Calculated properties

Bi3SbSeTe5 (space group Cm)
functional: PET-MAD-S 1.6 (machine-learned potential)
arithmetic mean of the Voigt and Reuss shear moduli: 14.23 GPa
modulus of elasticity (Hill average): 35.93 GPa
Poisson's ratio νH in the Hill approximation: 0.263
vL (polycrystal): 2.508 km s⁻¹
speed of sound (shear waves, polycrystal): 1.423 km s⁻¹
Debye temperature (elastic): 144.5 K

HfGe2TiO8 (space group I-4)
functional: PBEsol
arithmetic mean of the Voigt and Reuss shear moduli: 79.00 GPa
modulus of elasticity (Hill average): 212.0 GPa
elastic tensor component C11: 433.8 GPa
elastic tensor component C12: 178.4 GPa
elastic tensor component C13: 133.1 GPa
elastic tensor component C33: 300.4 GPa

NiRuHf2 (space group P4/mmm)
functional: PET-OMat-S (machine-learned potential)
arithmetic mean of the Voigt and Reuss shear moduli: 57.97 GPa
modulus of elasticity (Hill average): 155.9 GPa
elastic tensor component C11: 262.2 GPa
elastic tensor component C12: 110.6 GPa
elastic tensor component C13: 135.7 GPa
elastic tensor component C33: 215.3 GPa

Nb5C2N3 (space group P-6m2)
functional: MACE-MPA-0 (machine-learned potential)
arithmetic mean of the Voigt and Reuss shear moduli: 119.9 GPa
modulus of elasticity (Hill average): 323.0 GPa
elastic tensor component C11: 541.1 GPa
elastic tensor component C12: 269.9 GPa
elastic tensor component C13: 226.2 GPa
elastic tensor component C33: 641.1 GPa

BN (boron nitride) (space group P-6m2)
functional: rev-vdW-DF2
arithmetic mean of the Voigt and Reuss shear moduli: 96.24 GPa
modulus of elasticity (Hill average): 235.0 GPa
elastic tensor component C11: 889.1 GPa
elastic tensor component C12: 201.7 GPa
elastic tensor component C13: -0.59 GPa
elastic tensor component C33: 36.76 GPa
measured: BN (cubic, F-43m): shear modulus = 405 GPa (polycrystal, 298 K, binderless sintered, grain size 2-12 um); BN (phase not stated): Young's modulus = 82.7 GPa (ceramic, 294 K, 0 to 5% porosity)

W3NbTa2C5 (space group P1)
functional: PET-MAD-S 1.6 (machine-learned potential)
arithmetic mean of the Voigt and Reuss shear moduli: 145.0 GPa
modulus of elasticity (Hill average): 374.9 GPa
frequency of the highest optical mode at Γ in the computed cell: 680.6 1/cm
E_mix (ref. Nb3W3C5 and Ta3W3C5, both Cm): 0.463 meV atom⁻¹
Poisson's ratio νH in the Hill approximation: 0.293
vL (polycrystal): 5.905 km s⁻¹

Fe2Pt3Ni3 (space group P4mm)
functional: EAM (force field)
arithmetic mean of the Voigt and Reuss shear moduli: 53.24 GPa
modulus of elasticity (Hill average): 145.9 GPa
elastic tensor component C11: 264.8 GPa
elastic tensor component C12: 154.9 GPa
elastic tensor component C13: 174.8 GPa
elastic tensor component C33: 184.3 GPa

Hg4SeS3 (space group P-43m)
functional: LDA
remark: doubtful
arithmetic mean of the Voigt and Reuss shear moduli: 12.95 GPa
modulus of elasticity (Hill average): 36.40 GPa
Poisson's ratio νH in the Hill approximation: 0.405
vL (polycrystal): 3.208 km s⁻¹
speed of sound (shear waves, polycrystal): 1.279 km s⁻¹
Debye temperature (elastic): 146.3 K

SrTiO3 (strontium titanium trioxide) (space group P4/mbm)
functional: PBEsol
arithmetic mean of the Voigt and Reuss shear moduli: 117.3 GPa
modulus of elasticity (Hill average): 290.5 GPa
elastic tensor component C11: 339.8 GPa
elastic tensor component C12: 111.2 GPa
elastic tensor component C13: 104.1 GPa
elastic tensor component C33: 347.9 GPa
measured: SrTiO3 (Pm-3m): Young's modulus = 285 GPa; SrTiO3 (cubic perovskite, Pm-3m): shear modulus = 117 GPa

Pt2InAs (space group Pmn21)
functional: PET-OMAD-S (machine-learned potential)
arithmetic mean of the Voigt and Reuss shear moduli: 35.62 GPa
modulus of elasticity (Hill average): 98.74 GPa
Poisson's ratio νH in the Hill approximation: 0.386
vL (polycrystal): 3.757 km s⁻¹
speed of sound (shear waves, polycrystal): 1.620 km s⁻¹
Debye temperature (elastic): 209.0 K

CaY2Se4 (space group P2/m)
functional: PET-OMat-S (machine-learned potential)
arithmetic mean of the Voigt and Reuss shear moduli: 26.11 GPa
modulus of elasticity (Hill average): 64.39 GPa
frequency of the highest optical mode at Γ in the computed cell: 224.8 1/cm
Poisson's ratio νH in the Hill approximation: 0.233
vL (polycrystal): 4.127 km s⁻¹
speed of sound (shear waves, polycrystal): 2.435 km s⁻¹

zinc-blende InP (space group F-43m)
functional: PBE+D4
arithmetic mean of the Voigt and Reuss shear moduli: 31.27 GPa
modulus of elasticity (Hill average): 80.93 GPa
elastic tensor component C11: 91.86 GPa
elastic tensor component C12: 52.34 GPa
elastic tensor component C44: 42.53 GPa
Poisson's ratio νH in the Hill approximation: 0.294
measured: shear modulus = 34 GPa, Young's modulus = 93.8 GPa (zincblende, isotropic polycrystal average), C11 = 102.2 GPa (zinc blende, 300 K), C12 = 57.6 GPa (single crystal, 298 K), C44 = 44.2 GPa (zinc-blende, single crystal, 298 K, average of three measurements, ultrasound velocity), Poisson's ratio = 0.292 (isotropic average of measured elastic constants)

AlGaAsSb (space group P3m1)
functional: MACE-MPA-0 (machine-learned potential)
arithmetic mean of the Voigt and Reuss shear moduli: 28.64 GPa
modulus of elasticity (Hill average): 73.79 GPa
elastic tensor component C11: 97.30 GPa
elastic tensor component C12: 41.51 GPa
elastic tensor component C13: 32.05 GPa
elastic tensor component C33: 117.0 GPa

NiCo4Fe5 (space group P4/mmm)
functional: EAM (force field)
arithmetic mean of the Voigt and Reuss shear moduli: 62.71 GPa
modulus of elasticity (Hill average): 168.0 GPa
elastic tensor component C11: 203.1 GPa
elastic tensor component C12: 160.1 GPa
elastic tensor component C13: 160.1 GPa
elastic tensor component C33: 203.0 GPa

chalcopyrite Ga2PAs (space group I-42d)
functional: SevenNet-l3i5 (machine-learned potential)
arithmetic mean of the Voigt and Reuss shear moduli: 34.65 GPa
modulus of elasticity (Hill average): 88.64 GPa
elastic tensor component C11: 99.18 GPa
elastic tensor component C12: 50.42 GPa
elastic tensor component C13: 51.10 GPa
elastic tensor component C33: 98.47 GPa

Mg2Ag4Ge2Te7S (space group P1)
functional: PET-MAD-S 1.6+D3(BJ) (machine-learned potential)
arithmetic mean of the Voigt and Reuss shear moduli: 12.36 GPa
modulus of elasticity (Hill average): 33.71 GPa
frequency of the highest optical mode at Γ in the computed cell: 334.1 1/cm
E_mix (ref. Ag2MgGeS4 and Ag2MgGeTe4, both Ama2): 11.44 meV atom⁻¹